Simulation summary

GW (G₀W₀@PBE) gives WMoS4 (Pmma) a calculated Eg of 1.21 eV. Experimentally, WMoS4 (alloy, P63/mmc) has a band gap of 1.4 eV (photoluminescence at ambient conditions).
GW (G₀W₀@PBE) gives wurtzite SiGe (P63mc) (+1.2% biaxial strain in the (0001) plane) a calculated direct band gap of 0.676 eV.
rVV10 gives MgSnSe2 (P4/nmm) a V/N of 29.4 Å³/atom.
EAM (force field) gives Fe3Pd2 (I4/mmm) a lowest zone-centre optic mode frequency (negative when imaginary) of 124.0 cm⁻¹.
PET-OMat-S (machine-learned potential) predicts that Cd4SSeTe2 (P3m1) (remark: without LO-TO splitting) has a top zone-centre optical mode of 251 cm⁻¹.
DFT-LDA predicts that PdAs2S6 (C2/m) (on the lattice of PdSb2S6) has an average DOS within approximately ±0.2 eV of the Fermi level of 0.399 states/eV per atom.
GGA-PBE gives RuCoSi4 (P4/mmm) an average DOS within approximately ±0.2 eV of the Fermi level of 0.446 states/eV per atom.
DFT-LDA predicts that WMoTe4 (P-6m2) has a calculated direct band gap of 0.900 eV.
DFT-LDA gives Ge2CO2 (I-4m2) (remark: without LO-TO splitting) a top zone-centre optical mode of 805 cm⁻¹.
GFN1-xTB (tight binding) gives Si3GeSn2 (Imm2) (+1.5% biaxial strain in the (001) plane, other dimensions held) a total energy per atom referenced to zero strain of 5.473 meV/atom and a mean in-plane stress σ∥ (positive = tensile) of 2.212 GPa.
WC predicts that a 2D sheet of WSSe (+4% uniaxial strain along a shortest lattice vector) has a harmonic mean of the directional hole effective masses of 2.032 m₀.
GGA-PBE gives W2Mo2SeTe7 (P3m1) (remark: doubtful: it includes the strain energy of another functional's geometry) a formation enthalpy of -0.17 eV per atom.